Simulation summary

Na2Ti2As2O (I4/mmm) by vdW-DF-cx -> lattice constant a 4.034 Å, lattice constant c 15.275 Å; vs measured: a = 4.079, c = 15.316 Å (anti-K2NiF4 type, 280 K, powder neutron diffraction)
Th3P4-type La3Se4 by RPBE -> lattice constant a 9.193 Å; vs measured: a = 9.06 Å (diffraction)
NiPS3 (C2/m) by r2SCAN+D3 -> lattice constant a 5.798 Å, lattice constant b 10.039 Å, lattice constant c 6.598 Å, cell angle β 106.94 degrees; vs measured: a = 5.81 Å (on the paper's own axes)
C14 ScOs2 by AM05 -> lattice constant a 5.158 Å, lattice constant c 8.433 Å; vs measured: a = 5.179, c = 8.484 Å (hexagonal Laves C14, MgZn2-type, 300 K, powder XRD)
Ba2GdInTe5 (Cmc2_1) by r2SCAN+D3 -> lattice constant a 4.559 Å, lattice constant b 20.286 Å, lattice constant c 14.196 Å; vs measured: a = 4.501 Å (153 K, X-ray diffraction, on the paper's own axes)
PdGa (P2_13) by r2SCAN+D3 -> lattice constant a 4.876 Å; vs measured: a = 4.89 Å (FeSi type)
K2ReH9 (P-62m) by vdW-DF2 -> lattice constant a 9.612 Å, lattice constant c 5.570 Å; vs measured: a = 9.585, c = 5.532 Å (powder, synchrotron X-ray diffraction)
α-Bi2O2(SeO3) by r2SCAN0 -> lattice constant a 11.511 Å, lattice constant b 16.263 Å, lattice constant c 5.463 Å; vs measured: a = 11.425, b = 16.244, c = 5.487 Å (293 K, diffraction, on the paper's own axes)